Simulation summary

Task: estimate the PBEsol result for Zn4CdMgTe6 (space group #8).
Answer: atomic volume 29.8 A^3/atom

Task: estimate the PBEsol result for WLuN3 (space group #12).
Answer: atomic volume 13.6 A^3/atom

Q: What does r2SCAN+D3(BJ) give for Sn6H12N3OP (space group R3m)?
A: The atomic volume is 16.4 A^3/atom.

Q: What does PBEsol give for TiIn2CoO6 (space group #146)?
A: The atomic volume is 11.3 A^3/atom.

Q: What does PBEsol give for ordered Ta1.5Nb0.5Mo (space group #139) (-0.5% biaxial strain in the (001) plane)?
A: The atomic volume is 16.6 A^3/atom.

Task: estimate the r2SCAN result for PtSeO4 (space group #63).
Answer: atomic volume 12.0 A^3/atom

Task: estimate the r2SCAN+D3(BJ) result for PtHfSe4 (space group #1).
Answer: atomic volume 23.6 A^3/atom

Task: estimate the SevenNet-l3i5+D3(BJ) (machine-learned potential) result for AlCuSSe (space group #5).
Answer: atomic volume 19.6 A^3/atom

As measured, AlLiO2 (P41212) has a volume of 10.43 Å³/atom (345 K, diffraction).
Task: estimate the PBEsol result for AlLiO2 (space group #122) (I-4 order).
Answer: atomic volume 10.1 A^3/atom

Task: estimate the r2SCAN result for Bi3AgO6 (space group #10).
Answer: atomic volume 15.3 A^3/atom

Q: What does MACE-MPA-0 (machine-learned potential) give for Ga3Al2N4Sb (space group Cm)?
A: The atomic volume is 13.8 A^3/atom.

Task: estimate the EAM (force field) result for Cu3Al4Co (space group #156) (remark: doubtful: it relaxed to a cell whose proportions differ from the given one's by over 8%).
Answer: atomic volume 14.2 A^3/atom

Task: estimate the SevenNet-l3i5 (machine-learned potential) result for NiIrMo (space group #11) (-1.5% biaxial strain in the (001) plane) (remark: doubtful: it relaxed to a cell whose proportions differ from the given one's by over 8%).
Answer: atomic volume 13.6 A^3/atom

Q: What does SevenNet-0 (machine-learned potential) give for Lu2SSe2 (space group #71) (-1% uniaxial strain along [001])?
A: The atomic volume is 26.2 A^3/atom.

Task: estimate the PET-OMat-S (machine-learned potential) result for Ga2Hf7O6 (space group #12).
Answer: atomic volume 14.2 A^3/atom

Q: What does r2SCAN give for Ag5Cu3 (space group Amm2) (-0.8% uniaxial strain along [010])?
A: The atomic volume is 15.1 A^3/atom.

Task: estimate the PBEsol result for CoPtNi3Al3 (space group P4mm).
Answer: atomic volume 11.8 A^3/atom

Q: What does r2SCAN give for TlYbF3 (space group Pm-3m)?
A: The atomic volume is 16.5 A^3/atom.

Task: estimate the r2SCAN result for ZrSc2Ba3O9 (space group #164).
Answer: atomic volume 14.8 A^3/atom

Task: estimate the r2SCAN result for ordered Ca2AsCl0.5I0.5 (space group #160) (R3m order with 10% unlike pairs).
Answer: atomic volume 29.0 A^3/atom

Q: What does r2SCAN give for GaZn2AgS4 (space group #39)?
A: The atomic volume is 20.5 A^3/atom.

Q: What does rev-vdW-DF2 give for ReSnNb2Se8 (space group #8) (+0.75% uniaxial strain along [010])?
A: The atomic volume is 22.6 A^3/atom.

Q: What does LDA give for ordered Sn2CTe0.5Se0.5 (space group #187) (at 9 GPa)?
A: The atomic volume is 17.8 A^3/atom.

Task: estimate the SevenNet-l3i5 (machine-learned potential) result for ordered NaTa0.25Nb0.75N2 (space group #81).
Answer: atomic volume 16.2 A^3/atom

Q: What does SevenNet-0 (machine-learned potential) give for Ga2Ni4YLa (space group #187)?
A: The atomic volume is 17.4 A^3/atom.

Task: estimate the r2SCAN result for BiSb3S3Te3 (space group #44) (at 4 GPa).
Answer: atomic volume 26.1 A^3/atom

Q: What does PBEsol give for α-Mg2C3 (-2% biaxial strain in the (001) plane)?
A: The atomic volume is 12.2 A^3/atom.

Measurements on VLiS2 (P-3m1) find a volume of 15.19 Å³/atom (diffraction).
Task: estimate the PET-OMat-S (machine-learned potential) result for VLiS2 (space group #12).
Answer: atomic volume 14.8 A^3/atom

Q: What does r2SCAN+D3(BJ) give for Si2HCl5 (space group P21/c) (+2.4% uniaxial strain along [001])?
A: The atomic volume is 26.5 A^3/atom.

Q: What does PET-OMat-S (machine-learned potential) give for ordered In2.5Al0.5As0.5P3.5 (space group #160)?
A: The atomic volume is 25.1 A^3/atom.

Q: What does r2SCAN give for ZnNi2Sc (space group #123)?
A: The atomic volume is 13.5 A^3/atom.

Q: What does rev-vdW-DF2 give for NbSiSe (space group #129) (-0.8% biaxial strain in the (001) plane)?
A: The atomic volume is 18.2 A^3/atom.